Computed values

Crystal, Space group, Case, Theory, Remark, Result, measured
InI, Cmcm, -1.6% axial strain in the [010] direction, r2SCAN meta-GGA, -, orientationally averaged effective hole mass (harmonic average) 0.264 mₑ; strain energy per atom 0.837 meV per atom; axial stress under uniaxial loading (tensile positive) -0.429 GPa, -
RhIrO4, Pmn21, +1.5% axial strain in the [100] direction, DFT (PBEsol), -, computed E_gap 0.00 eV, -
Hg2STe, R3m, +0.75% uniaxial strain along [11-20], Stillinger-Weber (force field), -, strain energy per atom 0.198 meV per atom; axial stress under uniaxial loading (tensile positive) 0.311 GPa, -
Zn2SnSiO6, R3, +3% biaxial (11-20) strain at constant perpendicular cell length, r2SCAN meta-GGA, -, average nearest-neighbor distance 1.892 angstrom; smallest first-neighbour distance of tin 2.052 angstrom; longest Sn–X distance (X = first-shell neighbor) 2.182 angstrom, -
LaTl3, Pm-3m, keeping the LaIn3 lattice, DFT-LDA, -, computed E_gap 0.00 eV, "unstrained LaTl3 (AuCu3 type, Pm-3m): band gap = 0 eV (a metal, no gap)"
Zn2Al2O5, P63/mmc, -3% isotropic strain within the (10-10) plane, HSE06@PBE, -, computed E_gap 4.20 eV, -
ordered Hg0.5Cd0.5S, P4/mmm, -, PET-MAD-S 1.6 (machine-learned potential), without LO-TO splitting, maximum zone-center phonon frequency (no LO-TO splitting) 268 1/cm, -
InGaAl2O6, R3, -, DFT-LDA, -, m_e* 0.31 mₑ, -
Nb2O5, Pmmn, -, DFT-LDA, -, volume 13.6 A^3/atom, Nb2O5 (C2/c): volume = 11.91 Å³/atom (diffraction)
CoCuAl, Imma, 12 GPa, EAM (force field), -, volume 12.6 A^3/atom, -
Ti6AlSb, P-6m2, at 7.5 GPa, DFT (PBEsol), -, electronic DOS in a window of about ±0.2 eV centered on the Fermi energy 0.990 states/eV per atom, -
VSnSe2S2, P3m1, -4.5% axial strain in the [1-100] direction, DFT-LDA, -, net magnetic moment μ 0.16 Bohr magnetons per atom, -
GaAl2As2P, Cm, "+3.6% [100] uniaxial strain, lateral dimensions fixed", DFT (PBE), -, average nearest-neighbor distance 2.448 angstrom; smallest first-neighbour distance of arsenic 2.485 angstrom; longest As–X distance (X = first-shell neighbor) 2.551 angstrom, -
VSn2, Fddd, -, DFT (PBE), -, volume 20.5 A^3/atom, volume = 20.24 Å³/atom (diffraction)
ordered RuGe0.2Si0.8, R-3m, -, SevenNet-l3i5 (machine-learned potential), -, C44 58.70 GPa; Poisson's ratio (Hill) 0.400; longitudinal sound velocity v_l (polycrystalline) 6.198 km s⁻¹; transverse elastic wave velocity in the polycrystal 2.528 km s⁻¹; Debye temperature (elastic) 362.6 K, -
cubic CdSe, F-43m, -0.75% isotropic strain within the (111) plane, Stillinger-Weber (force field), -, volume 27.4 A^3/atom, unstrained CdSe (P63mc): volume = 28.05 Å³/atom (diffraction)